Simulation summary

With PBEsol, we obtain for famatinite-type In0.25Ga0.75P (space group I-42m, #121) (on the lattice of InAl3P4) a calculated Eg of 1.26 eV.
With HSE06@PBE, we obtain for GePtZr (space group F-43m, #216) (at 6 GPa) a calculated Eg of 1.52 eV.
Calculations on CsAu (cesium auride) (space group Pm-3m, #221) (+1.6% biaxial strain in the (110) plane) with PBE+SOC yield a calculated Eg of 0.82 eV. In the lab, unstrained CsAu (CsCl type, Pm-3m) shows an optical gap of 2.6 eV (298 K).
With PBEsol0, we obtain for AlAs2B (space group P-4m2, #115) a calculated Eg of 1.93 eV.
With PBEsol, we obtain for BrFNa2 (space group P4/mmm, #123) a calculated Eg of 4.49 eV.
Calculations on B2 MgAg (space group Pm-3m) (+2.4% biaxial strain in the (110) plane, other dimensions held) with PBE yield a calculated Eg of 0.00 eV. In experiments on unstrained MgAg (Pm-3m), the band gap is 0 eV (metallic, no gap).
With r²SCAN, we obtain for VTaCO (space group P-6m2) a calculated Eg of 0.00 eV.
With PBEsol, we obtain for wurtzite cadmium oxide (space group P63mc, #186) a calculated Eg of 0.00 eV. As measured, CdO (Fm-3m) has an optical gap of 2.5 eV.
Calculations on cristobalite-type boron phosphate (space group I-4, #82) (-1.5% biaxial strain in the (100) plane) with HSE06@PBE yield a calculated Eg of 9.50 eV.
Calculations on B3 zinc oxide with HSE06@PBE yield a calculated Eg of 2.45 eV. Experiment gives ZnO (F-43m) a band gap of 3.27 eV (zinc blende).
With PW91, we obtain for C2Hf2NTi (space group P-3m1, #164) a calculated Eg of 0.00 eV.
With GW (G0W0@PBE), we obtain for AlAs (aluminum arsenide) (at 1.5 GPa) a calculated Eg of 2.00 eV. Experiment gives AlAs (cubic, F-43m) at ambient pressure a band gap of 2.16 eV (indirect).
With MS2, we obtain for cristobalite-type BAsO4 (space group I-4) (at 9 GPa) a calculated Eg of 5.09 eV.
Calculations on AgGaRuTi (space group I-4m2, #119) with PBEsol yield a calculated Eg of 0.00 eV.
With PBEsol, we obtain for AlCu2Ru (space group F-43m, #216) (on the lattice of NiCu2Al) a calculated Eg of 0.00 eV.
Calculations on GaBP2 (space group P-4m2) (at 4.5 GPa) with PBE yield a calculated Eg of 0.26 eV.
Calculations on Ta (tantalum) (space group Im-3m, #229) (-1% biaxial strain in the (001) plane) with r²SCAN yield a calculated Eg of 0.00 eV. When unstrained Ta (Im-3m) is measured, the band gap is 0 eV (a metal, no gap).
With HSE06+D3(BJ), we obtain for zinc blende aluminum phosphide (space group F-43m, #216) a calculated Eg of 2.30 eV. Experimentally, it has a band gap of 2.5 eV (sphalerite, 298 K).
Calculations on CNZr2 (space group P4/nmm, #129) (2 + 2 superlattice) with PBEsol yield a calculated Eg of 0.00 eV.
Calculations on CaLi3 (space group Pm-3m, #221) with PBEsol yield a calculated Eg of 0.00 eV.
Calculations on CsCl-type CuPd with SCAN yield a calculated Eg of 0.00 eV. Experimentally, it has a band gap of 0 eV (metallic, no gap).
Calculations on CuKNa2O2 (space group I4mm, #107) (at 8 GPa) with r²SCAN yield a calculated Eg of 2.36 eV.
Calculations on zinc-blende ZnSe (space group F-43m) with GW (G0W0@PBE) yield a calculated Eg of 2.36 eV. Experiment gives it a band gap of 2.58 eV (sphalerite, at Γ).
With LDA, we obtain for HfTaC2 (space group P4/nmm) a calculated Eg of 0.00 eV.
With LDA, we obtain for CNaOP (space group R3m, #160) a calculated Eg of 2.14 eV.
Calculations on Li2S (lithium sulfide) (space group Fm-3m, #225) (on the lattice of Li2Se) with PBEsol yield a calculated Eg of 3.28 eV.
Calculations on Li2CN2 (space group I4/mmm) (+5.4% shear strain between [100] and [001]) with GW (G0W0@PBE) (remark: doubtful: the step to a band edge, which was taken from another method's bands, may not hold here) yield a calculated Eg of 5.95 eV.
Calculations on vacancy-ordered double perovskite rubidium hexachloroplatinate with LDA+U yield a calculated Eg of 1.68 eV.
Calculations on A15 AuNb3 with r²SCAN yield a calculated Eg of 0.00 eV. In the lab, AuNb3 (Pm-3n) shows a band gap of 0 eV (a metal, no gap).
With HSE06, we obtain for IrLu (space group Pm-3m, #221) (on the lattice of ScIr) a calculated Eg of 0.00 eV.
Calculations on B3InN4 (space group P-43m, #215) with HSE06@PBE yield a calculated Eg of 4.69 eV.
Calculations on ordered In0.5Al0.5P (space group P-4m2, #115) (-3.6% uniaxial strain along [100], other dimensions held) with GW (G0W0@LDA) yield a calculated Eg of 2.01 eV. Experimentally, In0.5Al0.5P (zincblende random alloy, F-43m) has a smallest direct gap of 2.6 eV (film, low-temperature optical absorption).